α-AuO₂F₆, at 3 GPa
functional: vdW-DF-C09
volume: 11.4 A^3/atom
measured: AuO2F6 (P-1) at ambient pressure: volume 13.27 Å³/atom (diffraction)

orthorhombic Fe1 W1 (space group Cmmm), -2% uniaxial strain along [001]
functional: DFT (PBEsol)
DOS within ~0.4 eV of E_F: 0.886 states/eV per atom
maximum spin magnetic moment on a single atom: 1.808 μ_B
E(ε) − E(0): 4.269 meV per atom
applied uniaxial stress (σ > 0 for tension): -4.910 GPa

Lu2Ru2GeSi (space group Pmn21)
functional: RPBE
DOS within ~0.4 eV of E_F: 0.655 states/eV per atom

V3WNi2C (space group Fd-3m)
functional: DFT (PBE)
formation enthalpy: -0.23 eV/atom

monoclinic O1 S3 Zn4 (space group Cm), +2.4% biaxial strain in the (010) plane
functional: PBEsol+D3
volume: 17.5 A^3/atom

tetragonal F1 Hg1 I1 (space group P4̄m2)
functional: PBE+D3(BJ)
effective mass of electrons: 0.14 m_e

MoVSe4 (space group P-6m2), -0.75% biaxial strain in the (0001) plane
functional: rev-vdW-DF2
lattice parameter along the a axis: 3.284 Å
c-axis length: 12.86 Å
crystal density: 6.398 g/cm^3
mean NN distance: 2.509 Å
shortest Se–neighbor distance in the first coordination shell: 2.483 Å
longest Se bond length in the first coordination shell: 2.535 Å

monoclinic barium disulfide (BaS₂) (space group C2/c), +3% biaxial strain in the (001) plane, other dimensions held
functional: PET-OMAD-S+D3(BJ) (machine-learned potential)
E(ε) − E(0): 12.51 meV per atom
avg. in-plane stress (+ = tension): 2.284 GPa

rhombohedral B12 C2 Ga1 (space group R3̄m)
functional: DFT (r2SCAN)
theoretical electronic band gap: 0.00 eV

tetragonal B2 H8 Mg1 (space group P4₂nm), +1% biaxial strain in the (100) plane
functional: HSE06@PBE
theoretical electronic band gap: 6.67 eV

rhombohedral Al1 In1 O4 Zn1 (space group R3m)
functional: DFT (PBE)
formation enthalpy: -2.03 eV/atom

CuPt-ordered In₀.₅Ga₀.₅As (space group R3m)
functional: PET-MAD-S 1.6 (machine-learned potential)
remark: without LO-TO splitting
highest-frequency Γ mode without LO–TO splitting: 242 cm⁻¹